Simulation summary

| Formula | Symmetry | System | Functional | Result | measured |
|---|---|---|---|---|---|
| Tl$_{2}$TeBr$_{6}$ | P4/mnc, No. 128 | - | DFT-HSE06 | calculated least direct gap 2.84 eV | optical gap 2.06 eV (optical) |
| KAg$_{2}$AsO$_{4}$ | I$\bar{4}$2m, No. 121 | - | DFT-PBE | volume 16.1 Å³/atom | volume 15.42 Å³/atom (293 K, diffraction) |
| TiBeSi | P-6m2 | - | DFT-r2SCAN | shear modulus 110 GPa; Young's modulus 262 GPa | - |
| KFeCl$_{3}$ | Pnma, No. 62 | - | r2SCAN+U+rVV10 | formation energy -1.67 eV/atom | - |
| K$_{3}$Fe$_{8}$F$_{24}$ | Pm$\bar{3}$m, No. 221 | - | r2SCAN+U+rVV10 | volume 14.2 Å³/atom | - |
| Ba$_{12}$Ni$_{2}$Pb$_{3}$ | I4/mmm, No. 139 | - | the learned potential PET-OMATPES, at its own relaxed structure and not DFT's | volume in a learned potential, at its own relaxed structure 42.38 Å³ per atom; formation energy in a learned potential, at its own relaxed structures -0.356 eV per atom; energy above rivals in a learned potential, at its own relaxed structures 98 meV per atom | - |
| ScTaCrB$_{6}$ | Pmma, No. 51 | - | DFT-PBE | largest atomic moment 1.02 μB; magnetisation 0.00 T; size of the spin polarisation at Fermi level 0.0 %; lead of parallel spins over the best other order -17 meV per magnetic atom | - |
| chalcopyrite AgInS$_{2}$ | - | ion: Ag, by: vacancy | the learned potential PET-MAD (on structures that it relaxed and DFT didn't) | migration barrier for Ag by vacancies, by a learned potential 0.53 eV; migration barrier for Ag by vacancies in all three directions, by a learned potential 0.53 eV | - |
| MgAl$_{2}$H$_{8}$ | P1, No. 1 | - | r2SCAN+rVV10 | volume 9.9 Å³/atom | - |
| RbLiSi2O5 | P21212 | - | DFT-r2SCAN | volume 13.9 Å³/atom | - |
| FeAu2(CN)4 | C2/m | - | DFT-r2SCAN | net magnetic moment 0.00 μB/atom | - |
| BaSnS2 | Cc | - | r2SCAN+rVV10 | formation energy -1.51 eV/atom | - |
| CrOBr | Pmmn, No. 59 | - | a test of r2SCAN+U+rVV10's magnetic order (no splitting calculated) | mean altermagnetic splitting in HSE06 0.000 eV | - |
| SiHF3 | R3m | - | r2SCAN+D4 | density 1.97 g/cm³; energy above competing phases -5 meV/atom | - |
| RbGd(CO$_{3}$)$_{2}$ | C2/c, No. 15 | - | r2SCAN+rVV10 | volume 13.6 Å³/atom | - |
| TlMgF$_{3}$ | R$\bar{3}$, No. 148 | - | r2SCANh | volume 17.9 Å³/atom | - |